With r²SCAN, we obtain for Li8Sr8Mg2Ga8Al13SiN31 [P1, triclinic] a ΔH_f of -1.08 eV per atom. Calculations on KZnAs [P63/mmc, hexagonal] with r²SCAN yield an elastic shear modulus of 26 GPa and a Young's modulus of 64 GPa. Calculations on CuScHf2N4 [P-3m1] with r²SCAN yield a K_0 of 209 GPa. Calculations on CrZr2O4(AsO4)2 [Pbcn, orthorhombic] with HSE yield a theoretical E_g (direct) of 3.77 eV. Calculations on Cr2Si [I4/mcm, tetragonal] with r²SCAN yield a V/N of 13.5 Å^3/atom. Calculations on CaAl4O7 (calcium dialuminate) [Cmcm, orthorhombic] with r²SCAN yield a K_0 of 198 GPa. In experiments on CaAl4O7 (C2/c), the bulk modulus is 123 GPa (single crystal, high-pressure synchrotron single-crystal X-ray diffraction). Calculations on GeSe [Pnma] with r2SCAN+rVV10 yield a K_0 of 31 GPa. With a learned potential, on a structure that the potential relaxed and DFT didn't, we obtain for LaYVO5 [P21/m, monoclinic] a volume of the MLFF-optimized structure without DFT optimization of 14.05 Å^3/atom, a MLIP formation energy (MLIP-relaxed structure, no DFT relaxation) of -3.445 eV per atom and a MLIP energy above competing phases (MLIP-relaxed structure, no DFT relaxation) of 37 meV per atom. With r²SCAN, we obtain for the (001) surface of Au3GeTe4 [I-42m] (slab: large) an E_ad of H using r²SCAN of 0.35 eV, an E_ads of OOH (r2SCAN) of 4.28 eV and a r²SCAN adsorption energy difference ΔE_H − ΔE_OOH of -3.93 eV. With GGA-PBEsol, we obtain for LaY5W4Sb2O24(001) surface [P2, monoclinic] (remark: perhaps lowered by a distortion) a surface energy γ of 0.88 J m-2. With r2SCAN+rVV10, we obtain for Nb2VAl [Fm-3m, cubic] a V/N of 16.2 Å^3/atom. Calculations on Zn2GaF7 [P-1, triclinic] with r²SCAN yield an elastic shear modulus of 35 GPa and a Young's modulus of 93 GPa. With r2SCAN+rVV10, we obtain for Ca3Pd3(BO3)4 [I-43d, cubic] an elastic shear modulus of 28 GPa and a Young's modulus of 74 GPa. With HSE, we obtain for Bi4MgO9 [P2/c, monoclinic] a theoretical E_g (direct) of 2.56 eV and a theoretical SOC-corrected band gap of 2.39 eV. Calculations on Hf4Zr2SiN8 [I4/mmm, tetragonal] with r²SCAN yield an elastic shear modulus of 173 GPa and a Young's modulus of 423 GPa. Calculations on Mg2Be4GaAl3N8 [P-3m1] with r²SCAN yield a theoretical band gap of 3.04 eV.